Within PBEsol, ScK2BO4 (space group F-43m) is found to have a V/N of 15 Å^3/atom.
Within PBEsol, VHfN2 (space group P-6m2) is found to have a V/N of 12 Å^3/atom.
Ta2NS (space group Amm2) was studied in PBE, where its V/N equals 14 Å^3/atom.
Within r²SCAN+D3(BJ), NbReS2Se2 (space group P-6m2) (+1.5% biaxial strain in the (0001) plane) is found to have a V/N of 20 Å^3/atom.
TiWCo3Al3 (space group R-3m) was studied in MACE-MPA-0 (machine-learned potential), where its V/N equals 13 Å^3/atom.
cubic BaPbO3 (space group Pm-3m) was studied in PBE, where its V/N equals 17 Å^3/atom. Measurements on BaPbO3 (C2/m) find a volume of 15.47 Å³/atom (diffraction).
Within PBE, Pt4SiGe3 (space group Pm) is found to have a V/N of 17 Å^3/atom.
Within MACE-MPA-0 (machine-learned potential), Si4CSn3 (space group Pm) is found to have a V/N of 22 Å^3/atom.
Within PBE, Nb3W (space group P4/mmm) is found to have a V/N of 17 Å^3/atom.
CuAl (space group P4/mmm) (+2% biaxial strain in the (110) plane) was studied in PET-OMAD-S (machine-learned potential) (remark: doubtful: it relaxed to a cell whose proportions differ from the given one's by over 8%), where its V/N equals 13 Å^3/atom. Experimentally, unstrained CuAl (C2/m) has a volume of 14.03 Å³/atom (diffraction).
cubic Ag2O was studied in PBEsol, where its V/N equals 17 Å^3/atom. Measurements on it find a volume of 17.98 Å³/atom (diffraction).
TaRu2Co (space group P4/mmm) was studied in PBE, where its V/N equals 14 Å^3/atom.
SnHfCa2O6 (space group P4/mmm) was studied in SevenNet-0+D3(BJ) (machine-learned potential), where its V/N equals 13 Å^3/atom.
Within PET-MAD-S 1.6 (machine-learned potential), GaCuSe2 (space group P4/mmm) (+1.5% uniaxial strain along [001]) is found to have a V/N of 18 Å^3/atom. Measurements on unstrained GaCuSe2 (I-42d) find a volume of 21.76 Å³/atom (293 K, diffraction).
Within PET-OMat-S (machine-learned potential), Pb2Hg2S3Se (space group P3m1) (at 1.5 GPa) is found to have a V/N of 31 Å^3/atom.
TaYBa2O6 (space group P4/mmm) (+1% uniaxial strain along [110]) was studied in PBEsol, where its V/N equals 15 Å^3/atom.